DFT results

r²SCAN gives RbLaSe2 (space group R-3m) an elastic modulus C13 of 20.55 GPa, an elastic modulus C33 of 52.67 GPa, an elastic modulus C44 of 20.37 GPa, a Poisson's ratio from the Hill-averaged bulk and shear moduli of 0.253, a longitudinal acoustic velocity (polycrystalline average) of 3.648 km s⁻¹ and a S-wave velocity of the polycrystalline material of 2.097 km s⁻¹.
r2SCAN-L gives CuCoPtPd (space group Pmmm, #47) (remark: doubtful: it includes the strain energy of another functional's geometry) a formation energy per atom of -0.01 eV per atom.
PBEsol predicts that Ni5SnP (space group P4/mmm) has a volume per atom of 12.0 Å³/atom.
MACE-MPA-0 (machine-learned potential) gives Co3PdNi2 (space group P3m1, #156) a lowest ω_opt(Γ) (< 0 if imaginary) of 72.96 cm⁻¹.
r²SCAN predicts that In3Al4P4Bi3 (space group R3m, #160) has a formation energy per atom of -0.22 eV per atom.
PET-OMat-S (machine-learned potential) gives Co4CuSe8 (space group F-43m) (-1.2% uniaxial strain along [001]) a strain energy of 0.336 meV/atom and a tension-positive uniaxial stress of -0.516 GPa.
r²SCAN predicts that Nb4W5Mo (space group P4/mmm) (-0.8% uniaxial strain along [100]) has a DOS near EF (about ±0.2 eV) of 0.490 states/eV per atom, a strain energy of 1.223 meV/atom and a tension-positive uniaxial stress of -2.829 GPa.
HSEsol predicts that ScZrNi4Al2 (space group P-6m2, #187) has a lowest ω_opt(Γ) (< 0 if imaginary) of 114.9 cm⁻¹.
HSE06 gives HgP2 (space group R3m) a calculated Eg^dir of 1.065 eV.
PBEsol gives Ag3BrI2 (space group Imm2, #44) a lowest ω_opt(Γ) (< 0 if imaginary) of 22.05 cm⁻¹.
TPSS predicts that hcp Al (space group P63/mmc) has a volume per atom of 16.2 Å³/atom. In the lab, Al (Fm-3m) shows a volume of 16.60 Å³/atom (diffraction).
HSE06 predicts that AgGaSe2 (space group P4_2/m, #84) has a calculated VBM–CBM gap of 3.46 eV. In the lab, AgGaSe2 (chalcopyrite, I-42d) shows a band gap of 1.83 eV (300 K).
SevenNet-0 (machine-learned potential) predicts that IrNi2AgO6 (space group R3, #146) has an elastic modulus C44 of 27.25 GPa, a Poisson's ratio from the Hill-averaged bulk and shear moduli of 0.369, a longitudinal acoustic velocity (polycrystalline average) of 4.381 km s⁻¹, a S-wave velocity of the polycrystalline material of 1.997 km s⁻¹ and a Debye temperature from elastic wave velocities of 298.7 K.
HSE06 gives MgAuAs (space group P63/mmc) (on the lattice of MgAuP) a calculated VBM–CBM gap of 0.00 eV.
PBEsol+SOC predicts that MgIn2S3 (space group P-3m1, #164) has a calculated VBM–CBM gap of 0.00 eV.
HSE06 predicts that Rb2GeH5F (space group I4mm, #107) has a B0 of 16 GPa.